r²SCAN predicts that AlGaS2Se (Cmc21) (remark: doubtful) has an effective mass of electrons of 0.42 m_e.
r²SCAN gives orthorhombic SrLuF5 (Immm, #71) an effective mass of electrons of 0.61 m_e.
r²SCAN gives hexagonal CsPbSb (P6_3mc, #186) an elastic stiffness coefficient c13 of 12.38 GPa, an elastic stiffness coefficient c33 of 31.29 GPa, an elastic stiffness coefficient c44 of 12.65 GPa, a Poisson's ratio (Hill) of 0.269, a longitudinal sound velocity v_l (polycrystalline) of 2.407 km s⁻¹ and a v_t (polycrystal) of 1.353 km s⁻¹.
r²SCAN gives tetragonal ZnAl2SnN4 (I-42m, #121) a calculated minimum direct band gap of 2.136 eV.
r²SCAN predicts that Mg3Cu2O5 (Immm) has a D_calc of 4.670 g/cm³, an average nearest-neighbor distance ⟨d_NN⟩ of 1.936 Å, an a of 2.883 Å, a length of lattice vector b of 3.687 Å, a unit-cell edge length c of 18.73 Å and a mean distance between the Mg site and its first-shell neighbors of 2.298 Å.
PBEsol+DMFT gives TaWCr2C4 (C2/m) (on the lattice of TaWV2C4) a largest lasting magnetic moment of any d shell in the paramagnetic regime of 0.970 μ_B, a max. instantaneous d moment of 2.096 μ_B and a quasiparticle mass enhancement of 1.944.
r²SCAN predicts that trigonal RuCu3Al6 (P3m1, #156) (+3.6% shear strain between [1-100] and [0001]) has a density of states N(E) averaged over approximately E_F ± 0.2 eV of 0.195 states/eV per atom, an energy relative to the unstrained structure of 4.715 meV/atom and a shear stress of 2.797 GPa.
rVV10 predicts that C2H4N2Se2 (P21/c) has an effective mass of electrons of 1.10 m_e.
SevenNet-l3i5 (machine-learned potential) gives Ba6SiGeO2 (P4/mmm) a volume per atom of 32.4 A^3/atom.
rVV10 predicts that triclinic C12H8N2O4 (P-1, #2) has a volume per atom of 9.3 A^3/atom. As measured, it has a volume of 9.78 Å³/atom (298 K, diffraction).
GGA-PBEsol gives tetragonal In8As7Sb (P-4m2, #115) an elastic stiffness coefficient c44 of 33.21 GPa, a Poisson's ratio (Hill) of 0.299, a H_V (empirical estimate) of 3.759 GPa, a longitudinal sound velocity v_l (polycrystalline) of 3.937 km s⁻¹, a v_t (polycrystal) of 2.107 km s⁻¹ and a Debye temperature (elastic) of 228.2 K.
HSE gives triclinic MgGa2Se3Te (P1, #1) (P1 order with 42% unlike pairs) a volume per atom of 27.4 A^3/atom.
rev-vdW-DF2 gives trigonal ScGe2BiTe5 (P3m1, #156) (-1% biaxial strain in the (0001) plane) a calculated bandgap energy of 0.57 eV.
WC gives trigonal CsKTeSe (P3m1, #156) (+2.4% uniaxial strain along [11-20]) a hole effective mass m_h* harmonically averaged over directions of 1.801 m_e.
GGA-PBEsol predicts that chalcopyrite copper aluminum ditelluride (-1.5% biaxial strain in the (001) plane) has a hole effective mass m_h* harmonically averaged over directions of 0.245 m_e, an energy relative to the unstrained structure of 2.825 meV/atom and an avg. in-plane stress (+ = tension) of -1.112 GPa.
r²SCAN gives orthorhombic Hf3Ta3Si4 (Amm2, #38) (-2% uniaxial strain along [100]) a d_max from Ta to its first coordination shell of 2.711 Å and a mean lateral strain ε_lat of 0.568 %.